First-principles data

When YSc$_4$AlN$_6$ (space group C2/m, No. 12) is calculated with PET-MAD-S 1.6 (machine-learned potential), the incompressibility is 189 GPa. When the (001) surface plane of B27 TiSi (film thickness 9.9 Å) is calculated with r2SCAN+rVV10, the work function Φ is 4.19 eV. When LiMnVO4 (Cmcm) is measured, the volume is 11.45 Å³/atom (297 K, diffraction). We ran DFT-PBEsol on LiMnVO4 (space group Cmcm) (remark: not the ground state) and found that its V/N is 10.9 Å³ per atom. We ran DFT-PBE on gallium-site scandium (Sc$_{Ga}$) in ordered In$_{0.5}$Ga$_{0.5}$AlO$_3$ (space group R3, No. 146) (sublattice concentration 1/4) and found that its unit-cell edge length a is 5.097 angstrom, its c-axis length is 13.60 angstrom, its mean distance between the dopant and its 6 nearest neighbours is 2.099 angstrom and its relative change in volume per atom is 1.240 %. When the (110) surface plane of ordered Sc$_{0.5}$Ga$_{0.25}$Al$_{0.25}$N (space group P4/mmm, No. 123) (film thickness 4.3 Å) is calculated with DFT-PBEsol, the valence band maximum below the vacuum level is 3.72 eV. We ran PW91 on K3Na (space group Fm-3m) and found that its average DOS within approximately ±0.4 eV of the Fermi level is 0.684 states/eV per atom. Experiment gives NaNbO3 (R3c) a volume of 11.93 Å³/atom (84 K, diffraction). When NaNbO$_3$ (space group R3c, No. 161) is calculated with DFT-PBEsol, the V/N is 11.9 Å³ per atom. When a neutral nickel vacancy (V$_{Ni}$) in CoNi$_2$Si$_6$ (space group P$\bar{3}$m1, No. 164) (simulation box of 36 atoms) is calculated with DFT (LDA), the average DOS within approximately ±0.4 eV of the Fermi level is 0.257 states/eV per atom.